First-principles data

We ran LDA (VWN) on cubic magnesium fluorotitanate (MgTiF6) (space group Fm-3m, No. 225) and found that its calculated widest band gap in the vicinity of the Fermi level is 4.635 eV and its calculated energy separation between the highest filled and lowest empty states is 4.635 eV.

We ran HISS+SOC on the tetragonal Mg2HgZnS4 (100) surface (space group I-42m, No. 121) (5.7 Å film) and found that its ionization potential (IP) is 6.84 eV.

We ran DFT (r2SCAN) on palladium on the iridium site (PdIr) in hexagonal Y3Ir2RhZn3 (space group P-62m, No. 189) (25% Pd) and found that its unit-cell edge length a is 7.121 Å, its c-axis lattice parameter is 3.892 Å, its avg. dopant–NN distance (9 neighbors) is 2.882 Å and its relative change in volume per atom is 0.723 %.

We ran HISS on a 2D sheet of Sb3AsS6 (remark: doubtful) and found that its electron affinity χ is 4.29 eV.

When the neutral vanadium vacancy (Vac_V) in tetragonal Ti2VAu (space group P42/mmc, No. 131) (32-atom cell) is calculated with DFT (r2SCAN) (remark: doubtful), the average outward movement of the atoms coordinating the defect site is -0.005 Å and the maximum change in position of a host atom is 0.090 Å.

When scandium on the tantalum site (ScTa) in trigonal TaNbMo2C2 (space group P3m1, No. 156) (1 in 4) is calculated with DFT (r2SCAN), the substitution energy is 0.01 eV.

When the neutral hydrogen interstitial (H_i) in monoclinic BaTiF5 (space group C2/c, No. 15) (42-atom cell, from the pure elements) is calculated with DFT (r2SCAN), the E_form is 1.06 eV.

When monoclinic Sr2Cu7AgAs4 (space group Cc, No. 9) (far pair) is calculated with DFT (PBEsol), the DOS within ~0.4 eV of E_F is 0.250 states/eV per atom and the pairwise interaction energy ΔE_int (positive = repulsive) is 0.034 eV.

When the (11-20) face of trigonal barium hydride nitride (Ba2NH) (space group P-3m1, No. 164) (9.6 Å film) is calculated with MS1, the electron affinity χ is 1.00 eV.

When carbon on the sulfur site (CS) (site 1 of 3) in orthorhombic germanium(IV) sulfide (GeS2) (space group Fdd2, No. 43) (1 in 24) is calculated with hybrid DFT (HSE06), the unit-cell edge length a is 10.87 Å, the b is 22.81 Å, the c-axis lattice parameter is 8.425 Å, the avg. dopant–NN distance (2 neighbors) is 1.913 Å and the relative change in volume per atom is 0.512 %.

When monoclinic CsBC2F8 (space group P21/m, No. 11) is calculated with PET-MAD-S 1.6 (machine-learned potential), the volume is 14.9 A^3/atom. Experiment gives it a volume of 15.45 Å³/atom (diffraction).

We ran DFT (r2SCAN) on the monoclinic Eu2CN2Cl2 (010) surface (space group C2/m, No. 12) (10.3 Å film) and found that its magnetization M is 2.00 μB per atom.

When carbon on the nitrogen site (CN) (next to 2 Ga and 2 In) in monoclinic In2Ga2AlN5 (space group Cm, No. 8) (1 in 25) is calculated with r²SCAN+D3(BJ), the substitution energy is 3.38 eV.

When the monoclinic Sc4AuSe3 (010) surface (space group P2/c, No. 13) (7.7 Å film) is calculated with HLE17, the WF is 3.79 eV.

We ran r²SCAN+rVV10 on the (100) surface of GaI2 (space group C2) (20.6 Å film) and found that its ionization potential (IP) is 6.60 eV.

When a (001) film of CoNi (about 8 Å thick ({10-11} on the underlying hexagonal axes), with Fe for the outermost Co) is calculated with DFT (r2SCAN), the DOS within ~0.2 eV of E_F is 0.919 states/eV per atom, the spin polarization near the Fermi level is -69.82 % and the maximum local spin moment is 3.019 μ_B.

We ran TASK on monoclinic Pb3Sn2S2Te3 (space group Cm, No. 8) and found that its harmonic average of the effective mass of holes over crystal directions is 0.111 m_0.

When silver on the ruthenium site (AgRu) in rhombohedral RuPt (space group R-3m, No. 166) (1 in 16) is calculated with DFT (PBEsol), the DOS within ~0.4 eV of E_F is 1.244 states/eV per atom.

When tetragonal PbSn4S5 (space group I4, No. 79) is calculated with DFT (PBEsol), the bulk modulus K is 48 GPa.

We ran r²SCAN+D4+SOC on the orthorhombic RbLiCl2 (100) surface (space group Cmcm, No. 63) (4.1 Å film) (remark: doubtful: it includes the strain energy of another functional's geometry) and found that its specific surface energy is 0.26 J/m2.

We ran r²SCAN+D3(BJ)-ATM on the (11-20) surface of LaYCu2Si2 (space group P-3m1) (6.2 Å film) (remark: doubtful: the cells may differ in a second way, such as a distortion that only some of them made, so their differences needn't come from the stated change) and found that its specific surface energy is 1.78 J/m2.

We ran DFT (PBEsol) on a neutral Y interstitial in Y8GeP3Te4 (space group R-3m) (32-atom cell) and found that its DOS within ~0.4 eV of E_F is 0.412 states/eV per atom.

When Ba2GeO4 (space group I4/mmm) is calculated with DFT (r2SCAN), the formation enthalpy is -2.57 eV atom⁻¹.

We ran r²SCAN+D3(BJ)-ATM on tantalum on the indium site (TaIn) in delafossite silver indium oxide (space group R-3m, No. 166) (1 in 7) and found that its substitution energy is -2.00 eV.